Computed values

Al$_{2}$Cu [Cmmm] by PET-MAD-S 1.6 (machine-learned potential) => cell volume per atom 14.1 Å3/atom; vs lab value: Al2Cu (I4/mcm): volume 14.96 Å³/atom (diffraction)
wurtzite AlN [P63mc], +0.5% uniaxial strain along [0001] by MEAM (force field) => cell volume per atom 10.5 Å3/atom; vs lab value: unstrained AlN (P63mc): volume 10.43 Å³/atom (diffraction)
Zn$_{7}$MgO$_{8}$ [Pm], +0.8% (010) biaxial strain by PBE => cell volume per atom 12.5 Å3/atom
ThCr2Si2-type Co$_{2}$BaAs$_{2}$ by PET-OMat-S (machine-learned potential) => cell volume per atom 20.0 Å3/atom
FeCrO$_{3}$ [R32], +2.25% (11$\bar{2}$0) biaxial strain by PET-OMat-S (machine-learned potential) => cell volume per atom 10.7 Å3/atom
CuScOSe [Pmm2] by optB88-vdW => cell volume per atom 16.2 Å3/atom
Zn$_{2}$LaSi$_{2}$ [Imm2] by PET-MAD-S 1.6 (machine-learned potential) => cell volume per atom 18.4 Å3/atom
HgCuNaTe$_{2}$ [P$\bar{4}$m2] by PBEsol => cell volume per atom 27.8 Å3/atom
Cr$_{3}$VB$_{3}$C [Amm2], -1.6% (001) biaxial strain by MACE-MPA-0 (machine-learned potential) => cell volume per atom 8.0 Å3/atom
α-PbO [P4/nmm] by r2SCAN+rVV10 => cell volume per atom 19.9 Å3/atom; vs lab value: volume 19.84 Å³/atom (diffraction)
sphalerite (ZnS), +0.75% (110) biaxial strain by PBEsol+D3(BJ) => cell volume per atom 19.2 Å3/atom; vs lab value: unstrained ZnS (F-43m): volume 20.51 Å³/atom (diffraction)
AlInP$_{2}$ [R3m], uniaxial strain ∥ [11$\bar{2}$0]: -2.4% by r2SCAN+rVV10 => cell volume per atom 22.6 Å3/atom
SnGe [Cm] by PBE => cell volume per atom 24.0 Å3/atom
MoZrCl$_{4}$ [P2/m] by rev-vdW-DF2 => cell volume per atom 19.8 Å3/atom
BaCaTi2O6 [P4/mmm], P4/mmm order with 67% unlike pairs by PBEsol => cell volume per atom 12.0 Å3/atom
H$_{3}$ScO$_{3}$ [P2$_{1}$/c] by PBE+D3(BJ) => cell volume per atom 9.0 Å3/atom
Zn2SeTe [R-3m] by PET-MAD-S 1.6 (machine-learned potential) => cell volume per atom 21.1 Å3/atom
Mn$_{4}$Ni$_{3}$SrO$_{12}$ [Im$\bar{3}$] by PBE+U => cell volume per atom 10.1 Å3/atom
Li$_{7}$SbO$_{6}$ [R3] by PBE => cell volume per atom 9.5 Å3/atom; vs lab value: volume 9.05 Å³/atom (diffraction)
AgCa [Cmcm] by LDA => cell volume per atom 24.8 Å3/atom; vs lab value: volume 27.22 Å³/atom (diffraction)
Ti2Ni [Fd-3m], -2.4% uniaxial strain along [001] by PBEsol => cell volume per atom 14.3 Å3/atom; vs lab value: unstrained Ti2Ni (Fd-3m): volume 14.94 Å³/atom (diffraction)
TaLaBa$_{2}$S$_{6}$ [Fm$\bar{3}$m], at 4 GPa by PBE => cell volume per atom 26.5 Å3/atom
NiPtFe [P3m1], +2% (0001) biaxial strain by PBEsol => cell volume per atom 12.9 Å3/atom
SnNbSe$_{2}$Te$_{2}$ [P2/m], -3% (001) biaxial strain by rev-vdW-DF2 => cell volume per atom 27.3 Å3/atom